## Sc2PtSi3 in Amm2
r²SCAN results
formation energy: -0.63 eV/atom

## Hf1 Se6 Zr2 in #164, V_{Se}^{0}, under selenium-rich conditions
r²SCAN+rVV10 results
formation energy: 3.18 eV

## N5 Sc1 Zr4 in #12
r²SCAN results
density: 6.69 g/cm³
energy above competing phases: 9 meV/atom
cohesive energy: 7.08 eV/atom
states at Fermi level: 0.29 per eV per atom

## Ir1 Li17 O36 Ta18 in #164
r²SCAN results
shear modulus: 84 GPa
Young's modulus: 217 GPa

## Ag2 Ba1 Sn1 Te4 in #23, (010)-oriented surface
r²SCAN results
ionization potential: 5.26 eV

## Mg1 Pd6 Sn1 in #123, (201)-oriented surface
r²SCAN results
surface energy: 1.27 J/m2

## Ca6 O8 Si1 in #225
r²SCAN results
formation energy: -3.11 eV/atom

## Ba1 Pb2 Rh3 in #191
r²SCAN results
shear modulus: 53 GPa
Young's modulus: 135 GPa

## Ra4GeSiSe8 in Pmc21
r²SCAN+rVV10 results
volume: 31.4 Å³/atom

## In3 Ni2 in #164
r²SCAN+rVV10 results
density: 8.84 g/cm³
cohesive energy: 3.78 eV/atom
states at Fermi level: 0.311 per eV per atom

## Bi1 Dy1 Se3 in #160
r²SCAN+rVV10 results
elongation of the equilibrium shape: 1
share of the equilibrium shape on its main form of face: 59 %

## Fe3 Ga1 Ni4 in #139
r²SCAN results
spin polarisation of the current, negative for the minority spin: 62 %
lowest plasma frequency of any direction: 5.94 eV
highest plasma frequency of any direction: 6.08 eV
resistivity times mean free path: 9.3 10⁻¹⁶ Ω m²
resistivity times mean free path, along the best axis: 9.1 10⁻¹⁶ Ω m²
resistivity times mean free path, along the worst axis: 9.8 10⁻¹⁶ Ω m²

## Co1 Ga3 Mg2 in #63
r²SCAN results
shear modulus: 46 GPa
Young's modulus: 117 GPa

## NaCa7Ta32O88 in P312
r²SCAN results
magnetic moment: 0.00 μB/atom

## Ce1 Fe2 Si2 in #139
r²SCAN results
density: 6.22 g/cm³
energy above competing phases: -28 meV/atom
cohesive energy: 5.04 eV/atom
states at Fermi level: 0.53 per eV per atom

## Ag1 Al2 Cu1 Te4 in #82, V_{Cu}^{0}
r²SCAN+rVV10 results
change of the net moment by a vacancy: 0.00 μB

## Ag2 Ge1 Mg1 Se4 in #7
r²SCAN+rVV10 results
density: 5.13 g/cm³
energy above competing phases: 27 meV/atom
cohesive energy: 3.40 eV/atom

## K1 Pb3 Te4 in #65
r²SCAN+rVV10 results
density: 6.98 g/cm³
energy above competing phases: 73 meV/atom
cohesive energy: 3.08 eV/atom
states at Fermi level: 0.71 per eV per atom

## Ca2TiWO6 in P21/c
r²SCAN+U results
calculated band gap: 0.92 eV

## Ge1 Se3 in #11
r²SCAN+rVV10 results
bulk modulus: 24 GPa
experiment: Ge1 Se3 (amorphous): bulk modulus = 12.3 GPa (293 K)

## As4 Ba3 Cd2 in #12
r²SCAN results
volume: 30.0 Å³/atom
experiment: volume = 29.56 Å³/atom (296 K, diffraction)

## spinel tricobalt tetraselenide
r²SCAN results
remark: the magnetic order is undecided
largest atomic moment: 2.05 μB
magnetisation: 0.00 T

## In1 O6 Y3 in #206
HSE results
volume: 14.4 Å³/atom

## Al47 Ca1 Sc16 in #139, (211)-oriented surface
r²SCAN results
remark: perhaps lowered by a distortion
surface energy: 1.40 J/m2

## Co3 Mn5 in #123
r²SCAN results
formation energy: -0.14 eV/atom

## ordered Hf0.25Ti0.75O2 in #2
HSE results
calculated least direct gap: 4.07 eV

## α-copper gallium oxide, (01-12)-oriented surface
r²SCAN results
surface energy: 0.86 J/m2

## Ca2 Cu2 Sn3 in #63
r²SCAN+rVV10 results
magnetic moment: 0.00 μB/atom

## Ag4 Al1 F7 in #12
r²SCAN+rVV10 results
density: 6.24 g/cm³
energy above competing phases: 49 meV/atom
cohesive energy: 3.94 eV/atom

## cesium tungstate (Cs2WO4) in #12
r²SCAN+rVV10 results
volume: 22.4 Å³/atom

## La2Zn3Ga5 in P-4m2
r²SCAN results
formation energy: -0.60 eV/atom

## Co7 Mn1 Pd24 in #221, (100)-oriented surface
r²SCAN results
surface energy: 1.70 J/m2